Al₅Ca₂Zn₁₂ (R3̄m) by r2SCAN → density 5.34 g/cm³, energy above competing phases 32 meV/atom, cohesive energy 2.28 eV/atom, states at Fermi level 0.23 per eV per atom
Cs₄Fe₂O₅ (C2/c), (1 1 1̄) face by r2SCAN → ionization energy 2.26 eV
KP₃Zn₄ (R3̄m) by r2SCAN → energy of formation -0.41 eV/atom
BiIn₃S₄ (Cc), Al in an interstitial position by a hydrogen-like model (on r2SCAN+rVV10's band mass) (remark: a hydrogen-like estimate) → defect's donor level, below the conduction-band bottom 0.01 eV
β-AlAu₂ by r2SCAN → volume 16.4 Å³/atom
ε-Ag₃Sn (Pmmn), (1 0 0) face by r2SCAN → work function 4.52 eV
Ca₃PtSr (Pbcm), (1 0 3) face by r2SCAN → work function 2.79 eV
cadmium selenite (Pnma) by r2SCAN+rVV10 → density 5.94 g/cm³, energy above competing phases -69 meV/atom, cohesive energy 3.69 eV/atom
BrHHgS (P6₃mc) by r2SCAN+rVV10 → energy of formation -0.28 eV/atom
YPt3P (P4mm) by r2SCAN → net moment 0.00 μB/atom
Zr5As2Te4 (R-3m) by r2SCAN → bulk modulus 45 GPa
AsIn₂NaSe₂ (I4̄m2) by r2SCAN+rVV10 → volume 29.6 Å³/atom
Sc₂Se₂Te (Immm) by r2SCAN+rVV10 → volume 26.6 Å³/atom
Mg₉Ni₄Sc₁₁ (Cmmm) by r2SCAN → density 3.18 g/cm³, energy above competing phases 11 meV/atom, cohesive energy 3.45 eV/atom, states at Fermi level 0.95 per eV per atom
GeSi₇Zr₁₆ (I422), Ge in dilute solid solution by r2SCAN → heat of solution of the dopant -2.41 eV, heat of solution of the dopant at saturation 0.01 eV, change of volume by one atom of the dopant 1.8 Å³, binding energy of the dopant with a vacancy 0.10 eV
vulcanite CuTe (Pmmn), (001) surface by the study of adsorption in HSE06 (starting from r2SCAN+rVV10's structures) → adsorption energy of H by HSE06 0.73 eV, adsorption energy of CH3 by HSE06 1.77 eV, adsorption energy of H less that of CH3 by HSE06 -1.04 eV
CuLi₂Sn (F4̄3m) by r2SCAN+rVV10 → energy of formation -0.33 eV/atom
zinc orthosilicate-IV, Na replacing Zn by the study of a defect (r2SCAN, against HSE06's band edges, with one trapped carrier's self-interaction removed) → defect's formation energy in mid-gap, under the growth that favours it 1.24 eV
S₄SiZn₂ (I4̄2m), (1 0 1) face by r2SCAN+rVV10 → surface energy 0.51 J/m2
Ba₉Ca₁₇O₂₇Pd (P3m1) by r2SCAN0 (remark: the magnetic order is undecided) → largest atomic moment 1.37 μB, magnetisation 0.03 T
orthorhombic calcium titanium trioxide (Pnma) by r2SCAN → electronic permittivity by r2SCAN 5.62; vs experimental value: electronic permittivity = 6 (from n squared)
Ge₃V₅ (I4/mcm), (2 1 1) face by r2SCAN → surface energy 1.93 J/m2
MnFeB2 (Amm2) by r2SCAN → largest atomic moment 2.47 μB, magnetisation 1.55 T, size of the spin polarisation at Fermi level 19 %, lead of parallel spins over the best other order 43 meV per magnetic atom; vs experimental value: MnFeB2 (alloy, Pnma): saturation moment per atom = 0.6816 μB (magnetometry)
Cu2ZnSnTeSe3 (P1) by a search for surface states (r2SCAN+rVV10) (remark: may differ on a face or cut of like energy; a narrow gap among heavy atoms, without spin-orbit coupling) → calculated part of the gap that surface states fill 0.12 eV